| compound | symmetry | system | functional | remark | result | expt. |
|---|---|---|---|---|---|---|
| h-BN-like AlN with 16.7% Y substitution on the cation sublattice, layers constrained to be planar | - | stress-free, one quasi-random Al40Y8N48 cell | LDA | not checked against measurements | cell length a 3.383 angstrom; lattice constant c 4.316 angstrom | - |
| polar orthorhombic (Pca21) Hf0.5Zr0.5O2 with La on 6.25% of the cation sites and compensating vacancies on 1.56% of the O sites | - | (111) film at 0% biaxial strain, one quasi-random Hf15Zr15La2O63 cell | PBEsol | not checked against measurements | cell length a 5.267 angstrom; unit-cell dimension along the b axis 5.063 angstrom; lattice constant c 5.107 angstrom | - |
| (Mg, Ti) co-doped layered hexagonal GaN with 12.5% Mg and 12.5% Ti on the cation sites, layers held flat | - | stress-free, one quasi-random Ga36Mg6Ti6N48 cell | LDA | not checked against measurements | cell length a 3.334 angstrom; lattice constant c 4.525 angstrom | - |
| Hf2PdH2 | #139 | - | r²SCAN | - | cell length a 3.219 angstrom; lattice parameter c 12.053 angstrom | - |
| Zr-substituted perovskite SrTiO3 (3 Zr on Ti sites per 8 formula units) | - | one quasi-random cell, stress-free, space group P1, pseudocubic axes a ≤ b ≤ c | r²SCAN+rVV10 | not checked against measurements | a-axis length 3.972 angstrom; length of lattice vector b 3.973 angstrom; lattice parameter c 3.995 angstrom; volume per f.u. 63.03 Å^3; mean metal–anion–metal bridging angle between octahedra 164.4 degrees; largest deviation of α, β or γ from 90° 0.1 degrees | - |
| a (001) superlattice of rutile TiO2 and SnO2 | - | 2 and 2 cation planes in turn, stress-free, space group P-421m, the ideal rutile cell's axes a ≤ b | LDA | not checked against measurements | a-axis length 4.632 angstrom; length of lattice vector b 4.632 angstrom; lattice parameter c 3.074 angstrom; volume per f.u. 32.98 Å^3 | - |
| perovskite LaAlO3 | - | (111) film at -2% biaxial strain, space group C2/m, pseudocubic axes a ≤ b ≤ c | LDA | not checked against measurements | a-axis length 3.704 angstrom; length of lattice vector b 3.717 angstrom; lattice parameter c 3.718 angstrom; volume per f.u. 51.16 Å^3; mean metal–anion–metal bridging angle between octahedra 170.2 degrees; largest deviation of α, β or γ from 90° 1.4 degrees | - |
| wurtzite Al0.75Sc0.25N carrying Be on the cation sublattice at 2.08% site occupancy and O on the anion sublattice at 2.08% site occupancy | - | stress-free, one quasi-random Al35Sc12BeN47O cell | HSE06 | not checked against measurements | cell length a 3.222 angstrom; lattice constant c 4.981 angstrom | - |
| h-BN-like GaN with 8.33% B substitution on the cation sublattice, layers constrained to be planar | - | clamped to the wurtzite phase's (0001) plane at 0% biaxial strain, one quasi-random Ga44B4N48 cell | LDA | not checked against measurements | cell length a 3.101 angstrom; lattice constant c 5.147 angstrom | - |
| h-BN-like ZnO with 33.3% Mg substitution on the cation sublattice, layers constrained to be planar | - | clamped to the wurtzite phase's (0001) plane at -3% biaxial strain, one quasi-random Zn32Mg16O48 cell | PBEsol | not checked against measurements | cell length a 3.147 angstrom; lattice constant c 5.583 angstrom | - |
| wurtzite GaN alloyed with Ca and Zr at 16.7% and 16.7% of the cation sites, respectively | - | stress-free, one quasi-random Ga32Ca8Zr8N48 cell | PBEsol | not checked against measurements | cell length a 3.356 angstrom; lattice constant c 5.292 angstrom | - |
| wurtzite AlN alloyed with Li and Ti at 4.17% and 8.33% of the cation sites, respectively | - | stress-free, one quasi-random Al42Ti4Li2N48 cell | HSE06 | not checked against measurements | cell length a 3.129 angstrom; lattice constant c 4.970 angstrom | - |
| anatase TiO2:Ga,W (2 Ga and 1 W at Ti sites, 16-formula-unit cell) | - | lowest arrangement found, stress-free, space group P-4m2, the ideal anatase cell's axes a ≤ b | LDA | not checked against measurements | a-axis length 3.739 angstrom; length of lattice vector b 3.739 angstrom; lattice parameter c 9.556 angstrom; volume per f.u. 33.40 Å^3 | - |
| wurtzite GaN alloyed with Zn and Ta at 4.17% and 2.08% of the cation sites, respectively | - | stress-free, one quasi-random Ga45Zn2TaN48 cell | LDA | not checked against measurements | cell length a 3.162 angstrom; lattice constant c 5.148 angstrom | - |
| B1 lanthanum monotelluride | - | - | PBEsol | without dispersion, so weakly bound layers or chains may lie too far apart | cell length a 6.392 angstrom | a = 6.409 Å (diffraction) |
| sphalerite-structure Al0.67Sc0.33N:(Ca,Hf) with 2.08 at.% Ca and 2.08 at.% Hf relative to all cations | - | stress-free, one quasi-random Al30Sc16HfCaN48 cell | PBEsol | not checked against measurements | cell length a 4.561 angstrom | - |